Computed values

- Co2ZrSi2 (space group I4/mmm), (100) surface, 5.6 Å film: DFT (r2SCAN) work function 4.48 eV
- GeSb2Se2Te2 (space group R3m, rhombohedral), neutral vacant Te site (next to 3 Ge and 3 Sb), 28-atom cell, from the pure elements: MACE-MPA-0 (machine-learned potential) (remark: doubtful: it includes the strain energy of another functional's geometry) formation energy 1.10 eV
- Ga2AlInO6 (space group R3): DFT-PBE mean electronic relative permittivity 4.309, long-wavelength refractive index (mean over directions) 2.076, birefringence (extraordinary less ordinary index) -0.053
- PbGe (lead germanide) (space group F-43m, cubic): DFT-PBE density of states within about 0.4 eV of the Fermi level 0.196 states/eV per atom, highest zone-centre vibration of the computed cell 173.9 cm⁻¹
- Ga3PSb2 (space group Imm2, orthorhombic): PBE+D3(BJ) formation energy -0.18 eV per atom
- zircon-type scandium orthoarsenate: rSCAN (remark: doubtful: it includes the strain energy of another functional's geometry) formation energy -2.45 eV per atom
- (10-10) lutetium(III) fluoride surface (space group P-3m1, trigonal), 16.5 Å film: DFT (r2SCAN) (remark: doubtful: it includes the strain energy of another functional's geometry) surface energy 0.44 J/m²
- (10-10) intermetallic PdNiBi2 surface (space group P-3m1, trigonal), 14.7 Å film: DFT-PBE density of states within about 0.2 eV of the Fermi level 0.744 states/eV per atom
- zinc-blende SiGe (space group F-43m), (110) surface, 3.9 Å film, hydrogen-capped: PW91 electron affinity 2.88 eV
- GeN4SiSn (space group Pm, monoclinic), Sn-site Al (site 1 of 2), 1 in 4: DFT-PBE lattice constant a 7.995 Å, lattice constant b 3.122 Å, lattice constant c 8.229 Å, mean distance from the doped site to its 4 nearest neighbours 1.869 Å, change in volume per atom -1.732 %
- magnesium germanium diphosphide (space group Pna2_1, orthorhombic), Ge-site Si, 1 in 8: DFT (r2SCAN) lattice constant a 6.723 Å, lattice constant b 8.098 Å, lattice constant c 6.462 Å, mean distance from the doped site to its 4 nearest neighbours 2.259 Å, change in volume per atom -0.680 %
- Mg4H2O5 (space group P-3m1), sheet, 1 layer: DFT (LDA) calculated smallest direct gap 2.675 eV
- (0001) A-gadolinium sesquioxide surface, 17.5 Å film: DFT-PBEsol electron affinity 2.85 eV [experimental value: Gd2O3 (Ia-3): electron affinity 2.5 eV]
- ZrWAlC (space group P-6m2), neutral C vacancy, 32-atom cell, from the pure elements: SevenNet-l3i5 (machine-learned potential) formation energy 1.31 eV
- (110) lithium metagallate surface (space group P4/mmm, tetragonal), 8.5 Å film: PBE+D3(BJ) ionization potential 5.74 eV
- (11-20) ilmenite-type magnesium metagermanate surface, 7.4 Å film: DFT-PBEsol calculated smallest direct gap 2.663 eV [experimental value: bulk MgGeO3 (Pbca): optical gap 5.68 eV (polycrystal, 295 K, diffuse reflectance)]
- (11-20) AlB2-type vanadium diboride surface, 9.0 Å film: MS2 calculated band gap 0.00 eV [experimental value: bulk VB2 (P6/mmm): band gap 0 eV (a metal, no gap)]
- GaIn2SSe2 (space group Cm, monoclinic), nanosheet, 2 layers: PBE+D3 (remark: doubtful) ionization potential 5.62 eV
- YSc2N3 (yttrium scandium nitride) (space group P2/m, monoclinic), neutral vacant N site (site 3 of 4), 24-atom cell, from the pure elements: PET-MAD-S 1.6 (machine-learned potential) formation energy 4.33 eV
- HfSe2 (space group P63/mmc), sheet, 1 layer: DFT (LDA) ionization potential 6.55 eV
- K3OS2 (space group P3, trigonal): DFT-PBE density 2.007 g/cm³, mean distance to the nearest neighbour 2.293 Å, lattice constant a 8.255 Å, lattice constant c 5.534 Å, mean distance from S to its nearest neighbour 1.923 Å, mean distance from O to its nearest neighbour 1.709 Å
- (010) orthorhombic platinum monosilicide surface (space group Pnma, orthorhombic), 5.4 Å film: DFT-PBEsol mean distance to the nearest neighbour 2.383 Å, distance between the film's outermost nuclei 3.503 Å, shortest distance between two atoms 2.366 Å
- alpha-SnO (space group P4/nmm), sheet, 2 layers: PBE+D3(BJ) ionization potential 4.52 eV [experimental value: SnO (P4/nmm): ionisation energy 4.65 eV (film, p-type, measured in air, photoelectron spectroscopy in air)]
- (100) ordered Hf0.5Ti0.5MoSi2 surface (space group C2/m, monoclinic), 18.8 Å film: optB88-vdW (remark: doubtful) density of states within about 0.2 eV of the Fermi level 0.366 states/eV per atom
- (001) α-O4Sr2V surface, 18.9 Å film: DFT (r2SCAN) mean distance to the nearest neighbour 2.110 Å, distance between the film's outermost nuclei 16.68 Å, shortest distance between two atoms 1.900 Å
- ordered Cd0.5Hg0.5S0.5Te0.5 (space group R3m, rhombohedral), Te-site Sb, 1 in 7: DFT-PBE (remark: doubtful: it includes the strain energy of another functional's geometry) substitution energy 1.33 eV
- ordered Hf0.5Zr0.5O2 (space group P2_1/m, monoclinic), neutral vacant O site (site 3 of 4), 24-atom cell: DFT-PBE calculated widest gap near the Fermi level 2.814 eV, calculated gap between filled and empty levels 1.118 eV
- MoMnCo2P2 (space group Pmn21): SevenNet-l3i5 (machine-learned potential) formation energy -0.65 eV per atom
- ordered Mg0.5Zn0.5O (space group Pmn2_1, orthorhombic), neutral vacant Zn site, under +0.8% of biaxial strain in the (001) plane ({0001} on the underlying hexagonal axes), 32-atom cell: PBEsol+D3(BJ) net spin moment of the cell 2 μB, largest spin moment on one atom 0.527 μB
- AgCuF4 (silver copper fluoride) (space group P2_1/c, monoclinic), (001)-oriented surface, 8.0 Å film: DFT (LDA) surface energy 0.30 J/m²
- (0001) α-quartz silicon(IV) oxide surface, 12.7 Å film: DFT-PBEsol ionization potential 8.37 eV [experimental value: SiO2 (amorphous): ionisation energy 9.4 eV]
- CoCuAl (space group F-43m), In substituting for Al, 1 in 8: DFT (r2SCAN) (remark: doubtful: the cells may be in different spin or electronic states, so their differences needn't come from the stated change) density of states within about 0.4 eV of the Fermi level 0.542 states/eV per atom, spin polarisation near the Fermi level -27.70 %, net spin moment of the cell 13.71 μB, largest spin moment on one atom 1.826 μB